{"formula": "V2MoS6", "sg": "P42/mnm", "xc": "DFT (PBEsol)", "theoretical density [g cm⁻³]": 4.196, "⟨dNN⟩ [Å]": 2.258, "length of lattice vector a [Å]": 5.695, "unit-cell edge length c [Å]": 9.522, "average S-site bond length (3 nearest neighbors) [Å]": 2.327}
{"formula": "ordered Ga0.75Al0.25P0.5As0.5", "sg": "P-4m2", "xc": "PBEsol0", "theoretical bandgap energy [eV]": 2.56}
{"formula": "ordered GaP0.25As0.75", "sg": "Cm", "xc": "HSE03", "theoretical minimum direct energy gap [eV]": 1.177, "expt.": "GaP0.25As0.75 (alloy, F-43m): band gap 1.72 eV (film, photoluminescence)"}
{"formula": "α-NbPd3", "case": "under biaxial strain of +0.8% in the (100) plane", "xc": "PET-OMat-S (machine-learned potential)", "E(ε) − E(0) [meV/atom]": 1.218, "mean in-plane stress (negative in compression) [GPa]": 1.607}
{"formula": "Nb3WO8", "sg": "Immm", "case": "-1.5% strain along the [010] axis, no transverse cell relaxation", "xc": "DFT (PBEsol)", "⟨dNN⟩ [Å]": 1.986, "shortest Nb–neighbor distance in the first coordination shell [Å]": 1.969, "largest Nb–ligand distance in the first coordination shell [Å]": 2.074}
{"formula": "MnVBi2Br2", "sg": "Pm", "xc": "SevenNet-0 (machine-learned potential)", "remark": "not the ground state", "average volume per atom [A^3/atom]": 28.6}
{"formula": "Ga7N2P5", "sg": "R3m", "case": "under biaxial strain of +1% in the (0001) plane", "xc": "GFN1-xTB (tight binding)", "E(ε) − E(0) [meV/atom]": 1.920, "mean in-plane stress (negative in compression) [GPa]": 1.516}
{"formula": "LaLuAl2O6", "sg": "I-42m", "case": "under biaxial strain of +1.2% in the (100) plane", "xc": "DFT (PBEsol)", "electron effective mass m* [m_e]": 0.72}
{"formula": "fluorite-type CoSi2", "sg": "Fm-3m", "xc": "rSCAN", "average volume per atom [A^3/atom]": 12.6, "expt.": "volume 12.87 Å³/atom (diffraction)"}
{"formula": "ordered W0.375Mo0.625N", "sg": "P-3m1", "case": "-1% [1-100] uniaxial strain", "xc": "PET-OMat-S (machine-learned potential)", "E(ε) − E(0) [meV/atom]": 1.663, "uniaxial stress (tension positive) [GPa]": -5.044}
{"formula": "Hf3Nb3CrN7", "sg": "Cm", "case": "ε_biax = +1.5% in the (010) plane, all other strains zero", "xc": "DFT-LDA", "⟨dNN⟩ [Å]": 2.126, "shortest Cr–neighbor distance in the first coordination shell [Å]": 1.984, "largest Cr–ligand distance in the first coordination shell [Å]": 2.301}
{"formula": "PtAu", "sg": "Pm-3m", "xc": "DFT-LDA", "theoretical density [g cm⁻³]": 20.78, "⟨dNN⟩ [Å]": 2.730, "length of lattice vector a [Å]": 3.153, "closest interatomic contact involving gold [Å]": 2.730}